Formula	Space group	Case	Theory	Remark	Result	experiment
SnGeSi2Te8	P3	-	MACE-MPA-0 (machine-learned potential)	without LO-TO splitting	maximum zone-center phonon frequency (no LO-TO splitting) 278 cm-1	-
LaCuOS	#129	-	AM05	-	atomic volume 16.3 Å3/atom	volume 17.00 Å³/atom (diffraction)
Sn₄Ge₃Si₅	#8	+2% (010) biaxial strain	LDA	-	longest Si–X distance (X = first-shell neighbor) 2.658 Å; perpendicular strain ε⊥ along the (010) normal -1.059 %	-
MgMnOSe	#6	-	PBEsol	-	largest single-site spin moment (m_max) 4.606 μB	-
Li₆In₅Ga	#156	-	PBE	-	unit-cell edge length a 4.817 Å; unit cell dimension c 11.73 Å; density 4.831 g cm⁻³; average nearest-neighbor distance ⟨dNN⟩ 2.878 Å	-
YNbO₄	#4	-	PBEsol	-	polycrystalline transverse sound velocity 3.696 km s⁻¹; θD^el 538.4 K	-
NiPtAsI	#156	in the unit cell of PdPtAsI	PBEsol	-	electronic DOS in a window of about ±0.2 eV centered on the Fermi energy 0.628 states/eV per atom; avg. Fermi velocity vF 3.295 10⁵ m/s	-
ordered Sn₀.₅Ge₀.₅O₂	-	two-dimensional structure, uniaxially strained by +0.8% along a shortest lattice vector	HSE06	-	CBM depth below vacuum 5.09 eV	-
ordered Mg₀.₅Zn₀.₅O	#31	uniaxial strain ∥ [001]: -1.6%	PBE	-	unit-cell edge length a 3.315 Å; unit-cell edge length b 11.44 Å; unit cell dimension c 5.144 Å; density 4.145 g cm⁻³; average nearest-neighbor distance ⟨dNN⟩ 1.989 Å; smallest first-neighbour distance of oxygen 1.979 Å	-
PtPdSi₂	#31	uniaxial strain ∥ [100]: +0.8%	PBE	-	electronic DOS in a window of about ±0.2 eV centered on the Fermi energy 0.227 states/eV per atom	-
Ge₃N₄	#159	+2% (0001) biaxial strain	r2SCAN	-	computed direct band gap 2.247 eV	-
TiSi2O6	C222	-	SevenNet-0 (machine-learned potential)	-	ΔEf -2.91 eV/atom	-
TiSi	Cmmm	+3.38% shear strain between [010] and [001]	PET-OMAD-S (machine-learned potential)	-	elastic strain energy 1.577 meV per atom; shear stress 1.080 GPa	-
WMo₂S₄Se₂	#156	uniaxial strain ∥ [1-100]: +1.5%	PBE	-	electron band mass 0.61 m_0	-
LaBa3Ru2O9	P63/mmc	-	HSE06	-	largest single-site spin moment (m_max) 1.454 μB	ordered moment 1.4 μB (6-layer polytype, for Ru, 1.6 K, neutron powder diffraction)
GeSi2N4	R3m	at 7.5 GPa	LDA	-	computed direct band gap 2.737 eV	-
Bi₂Te₃	-	two-dimensional structure	LDA	-	lowest optical-branch frequency at the BZ center (negative for an imaginary mode) 41.31 cm-1	-
BaBiO2Cl	Cmcm	-	PET-MAD-S 1.6 (machine-learned potential)	-	K0 41 GPa	-
zinc-blende InP	-	-	PBE	-	unit-cell edge length a 5.956 Å; density 4.584 g cm⁻³; average nearest-neighbor distance ⟨dNN⟩ 2.579 Å; shortest interatomic distance involving In 2.579 Å	a = 5.869 Å (sphalerite, 298 K), density 4.783 g/cm³ (zincblende)
Li2AuSb	F-43m	+0.8% uniaxial strain along [111]	revPBE	-	electronic DOS in a window of about ±0.2 eV centered on the Fermi energy 0.073 states/eV per atom	-
In3YAl2N6	Cm	-	PBE	-	density 5.464 g cm⁻³; average nearest-neighbor distance ⟨dNN⟩ 2.015 Å; unit-cell edge length a 12.76 Å; unit-cell edge length b 3.459 Å; unit cell dimension c 8.159 Å; interaxial angle β in the conventional cell 105.3 °	-
CaGa2P2	P63/mmc	at 1 GPa	PBE	without LO-TO splitting	maximum zone-center phonon frequency (no LO-TO splitting) 320 cm-1	-
MoS2	-	sheet, +2% biaxial strain in its plane	non-SCC DFTB+LJ (tight binding)	without LO-TO splitting	maximum zone-center phonon frequency (no LO-TO splitting) 709 cm-1	-
KCu3O2	R-3m	at 2.5 GPa	GW (G0W0 from PBE)	-	computed energy band gap 2.66 eV	-